We ran DFT (LDA) on B2 KCl in Pm-3m and found that its volume is 24 Å³ per atom. Experiment gives KCl (Fm-3m) a volume of 31.08 Å³/atom (298 K, diffraction).
When ordered Cd₀.₅Zn₀.₅Se₀.₅Te₀.₅ in R3m is calculated with PET-MAD-S 1.6 (machine-learned potential), the volume is 29 Å³ per atom.
We ran DFT-PBEsol on anatase-type SnO₂ and found that its volume is 14 Å³ per atom. Measurements on SnO2 (P42/mnm) find a volume of 11.92 Å³/atom (diffraction).
When PbGeSn₂S₂Se₂ in P4/mmm (3 + 3 superlattice) is calculated with DFT (LDA), the volume is 24 Å³ per atom.
We ran DFT-PBEsol on BaPBr in Cc and found that its volume is 32 Å³ per atom.
When ordered HgTe₀.₅Se₀.₅ in P3m1 is calculated with DFT-PBEsol, the volume is 32 Å³ per atom.
When ordered NaTa₀.₅Nb₀.₅O₃ in R3 is calculated with SevenNet-0 (machine-learned potential), the volume is 12 Å³ per atom.
When TaWMo2As2P2 in Pmm2 (2 + 2 superlattice) is calculated with DFT-r2SCAN, the volume is 16 Å³ per atom.